Compound  Space group  System  Theory  Remark  Result  lab value
LiAgIn2S4  I-4  fixed LiAgIn2Se4 cell  PET-OMAD-S (machine-learned potential)  -  shear modulus (VRH average) 17.92 GPa; VRH Young's modulus 42.88 GPa; c11 37.65 GPa; c12 12.92 GPa; c13 16.93 GPa; c33 44.78 GPa  -
MgCd2Se2Te  P3m1  -  GGA-PBEsol  -  mean atomic volume 29.5 Å³ per atom  -
cubic Laves phase MgZn2  -  -  GGA-PBE  -  electronic DOS in a window of about ±0.2 eV centered on the Fermi energy 0.235 states/eV per atom  -
Hf3SnO8  C222  -  r²SCAN  -  a-axis length 5.617 Å; lattice parameter b 10.52 Å; unit cell dimension c 5.616 Å; calculated density 7.831 g/cm³; average nearest-neighbor distance 2.050 Å  -
ScBa2NbO6  P4/mmm  -1.6% biaxial strain in the (001) plane  GGA-PBE  -  theoretical minimum vertical band gap 0.657 eV  -
CeCu3GaAl  P2/m  -1.2% biaxial strain in the (010) plane  LDA  -  E_strain 3.204 meV/atom; avg. in-plane stress (+ = tension) -2.878 GPa  -
ordered Ge0.75Si0.25  R-3m  (0001) biaxial strain, ε = +3%  GGA-PBEsol  -  a-axis length 4.084 Å; unit cell dimension c 38.37 Å; calculated density 4.421 g/cm³; average nearest-neighbor distance 2.433 Å; min. Ge–1NN distance 2.409 Å; longest Ge bond length in the first coordination shell 2.487 Å  -
RuSi2  Fm-3m  -  LDA  -  mean atomic volume 14.7 Å³ per atom  -
Ta4VC5  I4/mmm  -  GGA-PBE  -  formation energy -0.59 eV/atom  -
GeC  P63/mmc  -  LAK  doubtful: it includes the strain energy of another functional's geometry  formation energy 1.51 eV/atom  -
2H delafossite CuInO2  -  under biaxial strain of +3.6% in the (0001) plane, other dimensions fixed  PET-OMAD-S+D3(BJ) (machine-learned potential)  -  E_strain 26.60 meV/atom; avg. in-plane stress (+ = tension) 8.125 GPa  -
magnesite (MgCO3)  -  under biaxial strain of +3% in the (11-20) plane, other dimensions fixed  MACE-MPA-0 (machine-learned potential)  -  E_strain 11.93 meV/atom; avg. in-plane stress (+ = tension) 6.023 GPa  -
Sb2AsPO8  -  two-dimensional crystal  GGA-PBEsol  -  theoretical bandgap energy 3.43 eV  -
cristobalite-type BAsO4  -  under biaxial strain of +1.5% in the (110) plane, other dimensions fixed  HSE06@PBE  -  theoretical bandgap energy 6.45 eV  -
wurtzite BN  -  (10-10) biaxial strain, ε = +2%  GFN1-xTB (tight binding)  -  mean atomic volume 6.1 Å³ per atom  unstrained BN (F-43m): volume = 5.91 Å³/atom (diffraction)
CoZn  P-6m2  +2.25% biaxial strain in the (0001) plane  GGA-PBE  -  net magnetization 0.66 μ_B/atom  -
ScBN2  R3m  fixed InBN2 cell  GGA-PBEsol  doubtful  directional harmonic mean hole mass ⟨1/mh*⟩⁻¹ 0.746 m_0  -
Ta2Nb4C3  Cm  -  SevenNet-0 (machine-learned potential)  without LO-TO splitting  ω_max(Γ) 618 1/cm  -
Al2AsBi  P3m1  fixed Al2AsSb cell  PBE0  -  theoretical bandgap energy 1.03 eV  -
inverse perovskite Sc3InN  -  (001) biaxial strain, ε = +0.5%  PET-OMat-S (machine-learned potential)  -  mean atomic volume 18.0 Å³ per atom  unstrained Sc3InN (Pm-3m): volume = 17.60 Å³/atom (diffraction)
LiNbO3  P21/c  -  GGA-PBE  -  theoretical minimum vertical band gap 3.469 eV  LiNbO3 (R3c): smallest direct gap = 4.0 eV (single crystal, 298 K, direct transition)
MgZnO2  P3m1  +1% biaxial strain in the (0001) plane  LDA  -  electron band mass 0.28 m_0  -
Gd2AuSb4  P-4m2  -  GGA-PBEsol  -  theoretical bandgap energy 0.00 eV  -
AgNiCu2  P4mm  -  EAM (force field)  -  mean atomic volume 13.3 Å³ per atom  -